Q: What does PBEsol+DMFT give for HfZrCo2Ni2Zn2 (space group P-4m2)?
A: The calculated Eg is 0.00 eV.

Q: What does PET-OMat-S (machine-learned potential) give for Nb2TaAl (space group P4/mmm)?
A: The elastic modulus C44 is 67.57 GPa, the polycrystalline Poisson's ratio ν (Hill average) is 0.332, the longitudinal sound speed in the polycrystalline material is 5.105 km s⁻¹, the isotropic aggregate VS is 2.560 km s⁻¹ and the θD from elastic constants is 327.9 K.

Q: What does optB86b-vdW give for FePtPd2 (space group P3m1) (spins up-up-down-down)?
A: The density of states within about 0.4 eV of the Fermi energy is 1.160 states/eV per atom, the highest spin magnetic moment among all atomic sites is 2.852 μB and the energy relative to the FM-initialized state is 169.8 meV per Fe atom.

Q: What does PBEsol+SOC give for FeRuIrMgC (space group Pmmm, no. 47) (remark: not the ground state)?
A: The magnetic moment is 0.51 Bohr magnetons per atom.

Q: What does sX-LDA give for AlAsO4 (space group Cmcm, no. 63)?
A: The calculated Eg is 4.98 eV.

Q: What does HSE06 hybrid DFT give for Ni10Pd4CoFe (space group C2/m, no. 12) (+1% uniaxial strain along [010])?
A: The density of states within about 0.4 eV of the Fermi energy is 0.324 states/eV per atom, the spin polarization around the Fermi energy is -34.53 % and the highest spin magnetic moment among all atomic sites is 3.407 μB.

Q: What does DFT (PBEsol) give for PtRu8 (space group I4/mmm) (on the lattice of PtNi8)?
A: The calculated Eg is 0.00 eV.

Q: What does PET-OMat-S (machine-learned potential) give for PbCoGdSi2 (space group Aem2, no. 39) (at 5 GPa)?
A: The cell volume per atom is 18.4 Å³/atom.

Task: estimate the SevenNet-l3i5 (machine-learned potential) result for AgCaBr4 (space group I4/mcm, no. 140).
Answer: Hill-averaged shear modulus GH 5.77 GPa, aggregate Young's modulus Y (VRH) 16.14 GPa, elastic modulus C11 36.30 GPa, elastic modulus C12 22.98 GPa, elastic modulus C13 19.64 GPa and elastic modulus C33 41.26 GPa

Q: What does PET-OMat-S (machine-learned potential) give for Pb3Sn2S2Se3 (space group R3m, no. 160)?
A: The ΔEf is -0.51 eV/atom.

Q: What does PET-OMat-S (machine-learned potential) give for MgHf3N4 (space group Pm-3m)?
A: The Hill-averaged shear modulus GH is 168.5 GPa, the aggregate Young's modulus Y (VRH) is 409.9 GPa, the elastic modulus C11 is 507.4 GPa, the elastic modulus C12 is 107.0 GPa, the elastic modulus C44 is 150.2 GPa and the polycrystalline Poisson's ratio ν (Hill average) is 0.216.

Task: estimate the r2SCAN meta-GGA result for NbAu (space group Pnma).
Answer: density of states within about 0.4 eV of the Fermi energy 0.774 states/eV per atom, Hill-averaged shear modulus GH 52.83 GPa, aggregate Young's modulus Y (VRH) 145.0 GPa, polycrystalline Poisson's ratio ν (Hill average) 0.373, longitudinal sound speed in the polycrystalline material 4.378 km s⁻¹ and isotropic aggregate VS 1.972 km s⁻¹

Task: estimate the DFT-LDA result for Al4Cu3Co (space group P4/mmm, no. 123) (remark: doubtful: it includes the strain energy of another functional's geometry).
Answer: ΔEf -0.32 eV/atom

Q: What does DD-RSH-CAM give for HgSb2SeSCl2 (space group Cm) (+2% biaxial strain in the (100) plane) (remark: doubtful: the step to a band edge, which was taken from another method's bands, may not hold here)?
A: The calculated Eg is 1.90 eV.

Task: estimate the vdW-DF-cx result for CoNi2Cu2Al5 (space group P4mm).
Answer: density of states within about 0.2 eV of the Fermi energy 0.342 states/eV per atom, spin polarization around the Fermi energy 3.12 % and highest spin magnetic moment among all atomic sites 0.448 μB

Q: What does DFT (PBEsol) give for Pd4Co5 (space group I4/mmm, no. 139)?
A: The density of states within about 0.2 eV of the Fermi energy is 0.937 states/eV per atom, the spin polarization around the Fermi energy is -70.54 % and the highest spin magnetic moment among all atomic sites is 1.845 μB.

Task: estimate the r2SCAN meta-GGA result for Li3NbS2Se2 (space group Cc).
Answer: cell volume per atom 29.0 Å³/atom

Task: estimate the DFT (PBEsol) result for AuRuSc2 (space group Fm-3m, no. 225).
Answer: elastic modulus C44 55.91 GPa, polycrystalline Poisson's ratio ν (Hill average) 0.389, longitudinal sound speed in the polycrystalline material 4.457 km s⁻¹, isotropic aggregate VS 1.899 km s⁻¹ and θD from elastic constants 247.2 K

Task: estimate the v2-sregTM result for TiSe (space group P6_3/mmc, no. 194) (remark: doubtful).
Answer: average band velocity magnitude at EF 2.542 10⁵ m/s

Task: estimate the WC result for Ga2AsBi (space group I-42d) (at 1.5 GPa).
Answer: cell volume per atom 26.3 Å³/atom

Q: What does r2SCAN meta-GGA give for Y5ScNi2Zn4 (space group C2/m) (+3% biaxial strain in the (001) plane, other dimensions held)?
A: The calculated Eg is 0.00 eV.

Task: estimate the rVV10 result for C7H4Cl2O (space group P2_1, no. 4) (-3% biaxial strain in the (001) plane).
Answer: CBM effective mass 2.98 m_0

Task: estimate the HSE06+D3 result for C10H8 (space group P2_1/c, no. 14) (at 0.5 GPa).
Answer: cell volume per atom 9.1 Å³/atom
As measured, C10H8 (P21/c) at ambient pressure has a volume of 9.50 Å³/atom (80 K, diffraction).

Task: estimate the MACE-MPA-0 (machine-learned potential) result for La3AgN3 (space group P4/mmm).
Answer: min. optical phonon freq. at Γ (imag. as negative) 52.55 1/cm